| formula | symmetry | method | volume [Å³/atom] | expt. |
|---|---|---|---|---|
| ZnZr2O | P63/mmc | r²SCAN | 16.0 | - |
| SnCdHgS4 | I-4 | r2SCAN+rVV10 | 25.0 | - |
| CsScP2Se6 | P312 | r2SCAN+rVV10 | 33.0 | - |
| Zn13Sb10 | C2 | r²SCAN | 23.4 | Zn13Sb10 (P-1): volume = 23.21 Å³/atom (150 K, diffraction) |
| SnTa2Hf | P42/mmc | r²SCAN | 19.4 | - |
| RhSrGeH | P4/mmm | r²SCAN | 18.4 | - |
| ZnBe15O16 | P-4m2 | r²SCAN | 7.1 | - |
| Hf2Ta2C2AsP | P3m1 | r²SCAN | 14.5 | - |